We ran DFT (r2SCAN) on Ir3 Mg2 Pd1 Si4 (P$\bar{4}$m2) and found that its C$_{11}$ is 206 GPa, its C$_{12}$ is 146 GPa, its C$_{13}$ is 138 GPa, its C$_{33}$ is 295 GPa, its C$_{44}$ is 44.7 GPa and its C$_{66}$ is 75.8 GPa.
When O2 Zr3 (R$\bar{3}$c) is calculated with DFT (r2SCAN), the CIELAB lightness L* is 75, the a* is 2, the colour coordinate b* is 3 and the chroma (C*$_{ab}$) is 4.
We ran DFT (r2SCAN) on B4 Ba2 Ir5 (Fmmm) and found that its mean atoms-in-molecules (AIM) basin volume for Ba is 21.1 Å3, its mean atoms-in-molecules (AIM) basin volume for Ir is 18.4 Å3 and its mean atoms-in-molecules (AIM) basin volume for B is 8.2 Å3.
When Fe2 Ga1 (P6$_{3}$/mmc) is calculated with DFT (r2SCAN), the d$_{NN}$(Fe–Ga) is 2.42 Å and the smallest iron–iron separation d$_{min}$ is 2.48 Å.
When Ga2 Ir1 Mg6 (P$\bar{6}$2m) is calculated with DFT (r2SCAN), the wavelength of the reflectance dip is 440 nm and the reflectance at the dip is 62 %.
When Tl2AgIrCl6 (Fm-3m) is calculated with r2SCAN+rVV10, the d$_{NN}$(Ir–Cl) is 2.35 Å, the d$_{NN}$(Ag–Cl) is 2.62 Å and the d$_{NN}$(Tl–Cl) is 3.51 Å.
We ran r2SCAN+rVV10 on Mo2 Te6 W1 (P3m1) and found that its mean atoms-in-molecules (AIM) basin volume for W is 16.8 Å3, its mean atoms-in-molecules (AIM) basin volume for Mo is 16.1 Å3 and its mean atoms-in-molecules (AIM) basin volume for Te is 31.7 Å3.
When Hf1 Rh1 Ti2 (Immm) is calculated with DFT (r2SCAN), the unsigned on-site spin magnetic moment (Ti, w/ SOC) is 0.47 Bohr magnetons.
We ran DFT (r2SCAN) on Al1 Ba1 Ge3 (Fmm2) and found that its wavelength of the reflectance dip is 690 nm and its reflectance at the dip is 51 %.
We ran hybrid DFT (HSE06) on TlNdTe2 (R-3m) (remark: 4f levels left out) and found that its calculated band-gap energy is 0.93 eV.
When Hg2 S2 Zr1 (P$\bar{3}$m1) is calculated with r2SCAN+rVV10, the mean atoms-in-molecules (AIM) basin volume for Hg is 30.6 Å3, the mean atoms-in-molecules (AIM) basin volume for Zr is 12.2 Å3 and the mean atoms-in-molecules (AIM) basin volume for S is 26.1 Å3.
When Ba6 F1 In2 N1 (Fm$\bar{3}$m) is calculated with r2SCAN+rVV10, the In atomic magnetic moment μ(In) is 0.34 Bohr magnetons.
We ran DFT (r2SCAN) on C1 Ge1 Sc3 (Pm$\bar{3}$m) (remark: metallic, and in good metals electrons carry most of the heat) and found that its bulk/shear modulus ratio is 1.23, its longitudinal elastic wave velocity (v$_{l}$) is 7.46 km s⁻¹, its shear sound velocity is 4.66 km s⁻¹, its average sound velocity is 5.14 km s⁻¹, its Debye temperature is 590 K and its minimum lattice thermal conductivity is 1.4 W/(m·K).
When Au1 Ce1 Cs1 Se3 (Cmcm) is calculated with r2SCAN+rVV10, the 5p-projected electron count per Cs site in the occupied bands is 6.0, the centre of gravity of the occupied Cs 5p states with respect to the top of the valence band is -8.15 eV, the 5d-projected electron count per Ce site in the occupied bands is 2.2, the 4f-projected electron count per Ce site in the occupied bands is 1.1, the centre of gravity of the occupied Ce 4f states with respect to the top of the valence band is -0.78 eV and the 5d-projected electron count per Au site in the occupied bands is 9.6.
When spinel CoRh$_{2}$O$_{4}$ is calculated with r2SCAN+U, the maximum spin moment within an atomic sphere is 2.48 Bohr magnetons. Experiment gives it an ordered moment of 3.11 μB (cubic spinel, for Co, 4 K, neutron powder diffraction).
We ran DFT (r2SCAN) on MgIr4B4 (P42/n) and found that its Bader partial charge averaged over Mg sites is 1.67 e, its Bader partial charge averaged over Ir sites is -0.57 e and its Bader partial charge averaged over B sites is 0.16 e.